Q: What does DFT (r2SCAN) give for Be4Se3S (space group I4mm) (remark: doubtful: it includes the strain energy of another functional's geometry)?
A: The ΔE<sub>f</sub> is -0.86 eV atom⁻¹.

Task: estimate the DFT (r2SCAN) result for Au<sub>2</sub>Bi<sub>2</sub>O<sub>2</sub>SSe (space group P4mm) (remark: doubtful: it includes the strain energy of another functional's geometry).
Answer: ΔE<sub>f</sub> -0.56 eV atom⁻¹

Task: estimate the DFT (PBEsol) result for CaLa<sub>2</sub>Zn (space group P4/mmm) (+1.6% biaxial strain in (100), no Poisson relaxation).
Answer: mean density of states in a window of roughly ±0.2 eV centred on E<sub>F</sub> 1.183 states/eV per atom, average band velocity magnitude at E<sub>F</sub> 2.391 10⁵ m/s, total energy per atom referenced to zero strain 3.173 meV per atom and ⟨σ<sub>∥</sub>⟩ (tension positive) 0.904 GPa

Q: What does r2SCAN+rVV10 give for Ni<sub>3</sub>Sb (space group I4/mmm)?
A: The ΔE<sub>f</sub> is -0.10 eV atom⁻¹.
Measurements on Ni3Sb (δ, Pmmn) find a formation enthalpy of -75.3 kJ/mol, or -0.195 eV/atom.

Task: estimate the r2SCANh result for beta-Si3N4 (space group P63/m) (-0.75% uniaxial strain along [11-20]).
Answer: theoretical lowest direct band-gap energy E<sub>dir</sub> 5.982 eV
Experimentally, unstrained Si3N4 (cubic spinel, Fd-3m) has a band gap of 4.8 eV (powder, soft X-ray absorption and emission spectroscopy).

Task: estimate the r2SCAN+D3(BJ) result for Ga<sub>2</sub>AlTe<sub>3</sub> (space group C2/m) (+2.4% uniaxial strain parallel to [010]).
Answer: total energy per atom referenced to zero strain 3.442 meV per atom and uniaxial normal stress (compression negative) 1.460 GPa

Task: estimate the optB88-vdW result for CoB (space group Cmcm) (sheared by +1.12% between the [010] and [100] axes).
Answer: mean density of states in a window of roughly ±0.2 eV centred on E<sub>F</sub> 0.372 states/eV per atom, average band velocity magnitude at E<sub>F</sub> 3.069 10⁵ m/s, total energy per atom referenced to zero strain 0.444 meV per atom and shear stress 1.628 GPa

Task: estimate the hybrid DFT (HSE06) result for BaGa<sub>5</sub> (space group P6/mmm).
Answer: mean density of states in a window of roughly ±0.2 eV centred on E<sub>F</sub> 0.419 states/eV per atom